r²SCAN+D4 gives KInO2 (potassium indium oxide) (No. 194) (+1% (11-20) biaxial strain) an energy relative to the unstrained cell of 1.732 meV/atom and a mean in-plane stress, positive in tension of 1.909 GPa.

r²SCAN+rVV10 predicts that AlTlLi2Se2S2 (No. 5) has a formation energy of -1.07 eV per atom.

vdW-DF-cx predicts that intermetallic CaPtAl (No. 189) has a density of states within about 0.2 eV of the Fermi level of 0.466 states/eV per atom.

r²SCAN+D3(BJ) gives VTe4 (vanadium telluride) (No. 15) a density of states within about 0.4 eV of the Fermi level of 0.238 states/eV per atom, a spin polarisation near the Fermi level of -19.11 % and a largest spin moment on one atom of 1.695 μB.

Measurements on unstrained AuCrS2 (R-3m) find a = 3.502, c = 21.531 Å (powder X-ray diffraction). HSE predicts that AuCrS2 (R-3m) (+1% biaxial strain in the (10-10) plane) has a lattice constant a of 3.542 Å, a lattice constant c of 21.49 Å, a density of 6.616 g/cm³, a mean distance to the nearest neighbour of 2.340 Å, a shortest distance from Cr to its first shell of neighbours of 2.406 Å and a longest distance from Cr to its first shell of neighbours of 2.416 Å.

HSE gives Nb2AuC (niobium gold carbide) (No. 160) a lowest optical phonon at the zone centre (negative if imaginary) of 91.80 cm⁻¹.

HSE gives intermetallic ZnInSn (No. 129) (remark: doubtful: it relaxed to a cell whose proportions differ from the given one's by over 8%) a formation energy of 0.14 eV per atom.

HSE predicts that CdPb3S2Se2 (No. 160) (shear strain of +3.6% between the [11-20] and [1-100] directions) has a calculated band gap of 0.98 eV.

HSE predicts that TlLi2AsI6 (No. 148) (+1% strain applied along the [0001] axis) has a volume of 38.6 Å³ per atom.

mBEEF gives intermetallic V2MoRu (No. 225) (constrained to the Nb2MoRu lattice) a density of states within about 0.2 eV of the Fermi level of 0.579 states/eV per atom.

As measured, unstrained ZnKF3 (Pm-3m) has a volume of 13.29 Å³/atom (diffraction). PET-OMAD-S (machine-learned potential) gives cubic ZnKF3 (-1.5% (001) biaxial strain) a volume of 13.1 Å³ per atom.

GGA-PBEsol gives Ag2AlF5 (silver aluminum fluoride) (No. 71) a shear modulus (Hill average) of 20.87 GPa, a Young's modulus (Hill average) of 57.20 GPa, a Poisson's ratio (Hill average) of 0.370, a longitudinal speed of sound in a polycrystal of 4.304 km/s and a transverse speed of sound in a polycrystal of 1.954 km/s.

GGA-PBEsol predicts that intermetallic MgZr3 (No. 139) (+1.5% (001) biaxial strain) (remark: doubtful: the average over energy may be far from the value at the Fermi level itself, and can even change the other way) has a density of states within about 0.2 eV of the Fermi level of 0.805 states/eV per atom.

r²SCAN gives CrWN2 (chromium tungsten nitride) (No. 25) a formation energy of -0.33 eV per atom.

In the lab, unstrained Nb2C (hcp, P63/mmc) shows a resistivity of 65 μΩ cm (298 K). GGA-PBEsol predicts that Nb2C (P-31m) (on the lattice of W2C) has a resistivity at 300 K of 27.5 μΩ cm.

DSH predicts that InTaO4 (indium tantalum oxide) (No. 216) has a calculated smallest direct gap of 8.897 eV.

PET-OMat-S+D3(BJ) (machine-learned potential) predicts that Ga2SSeTe (No. 8) has a lowest optical phonon at the zone centre (negative if imaginary) of 39.94 cm⁻¹, a mean lattice thermal conductivity at 300 K of 4.979 W/(m K) and a mean lattice thermal conductivity at 300 K with a single isotope of each element of 5.111 W/(m K).

r²SCAN+SOC predicts that ordered SrMgAuSi1.5Ge0.5 (No. 5) has a density of states within about 0.4 eV of the Fermi level of 0.227 states/eV per atom and an energy of mixing from SrMgAuSi2 and SrMgAuGe2 in the I-4m2 structure of -1.873 meV/atom.

vdW-DF3-opt1 predicts that antifluorite Ca2Si has a lowest optical phonon at the zone centre (negative if imaginary) of 192.9 cm⁻¹.

GGA-PBEsol gives intermetallic AuAg3 (No. 69) a density of states within about 0.4 eV of the Fermi level of 0.264 states/eV per atom.

GGA-PBEsol gives intermetallic MnCoAl4 (No. 123) a volume of 12.8 Å³ per atom.

PET-OMAD-S (machine-learned potential) gives InSbSe4 (No. 12) a volume of 24.1 Å³ per atom.

r²SCAN predicts that ZrZn5 (Cmmm) has a volume of 15.6 Å³ per atom.

GGA-PBEsol gives OsSi2 (osmium silicide) (No. 123) an elastic constant C33 of 461.9 GPa, an elastic constant C44 of 64.84 GPa, a Poisson's ratio (Hill average) of 0.287, a longitudinal speed of sound in a polycrystal of 5.991 km/s, a transverse speed of sound in a polycrystal of 3.272 km/s and an elastic Debye temperature of 445.4 K.

GGA-PBEsol gives Ru2LaSi2N (No. 139) (+3% strain applied along the [110] axis) a volume of 16.0 Å³ per atom.

GGA-PBEsol gives Ni3In2Ge (nickel indium germanide) (No. 191) (remark: without LO-TO splitting) a highest zone-center phonon frequency of 308 cm⁻¹.

HSE predicts that ordered SrS0.5Te0.5 (No. 166) has a calculated band gap of 2.43 eV.

In the lab, CsNaSe (P4/nmm) shows a volume of 33.56 Å³/atom (diffraction). TM gives CsNaSe (cesium sodium selenide) (No. 129) a volume of 32.8 Å³ per atom.

Measurements on HgTe (F-43m) find a thermal conductivity of 2 W/(m K) (298 K, undoped). Measurements on unstrained HgTe (F-43m) find a thermal conductivity of 0.02 W/(cm K). r²SCAN gives zincblende HgTe (+3% strain applied along the [111] axis) a lowest optical phonon at the zone centre (negative if imaginary) of 94.68 cm⁻¹, a lattice thermal conductivity across the c axis at 300 K of 1.125 W/(m K) and a lattice thermal conductivity along the c axis at 300 K of 1.228 W/(m K).

GGA-PBEsol predicts that Nb2TaSi3C6 (No. 156) has a bulk modulus of 205 GPa.

HSE predicts that GaInAlAsP2 (No. 20) has a mean distance from Al to its 4 nearest neighbours of 2.408 Å.

GGA-PBEsol gives ordered Mg0.75Zn0.25Se (No. 166) (at 10 GPa) a lowest optical phonon at the zone centre (negative if imaginary) of 81.75 cm⁻¹, a mean lattice thermal conductivity at 300 K of 5.391 W/(m K), a lattice thermal conductivity across the c axis at 300 K of 5.199 W/(m K), a lattice thermal conductivity along the c axis at 300 K of 5.775 W/(m K) and a mean lattice thermal conductivity at 300 K with a single isotope of each element of 5.524 W/(m K).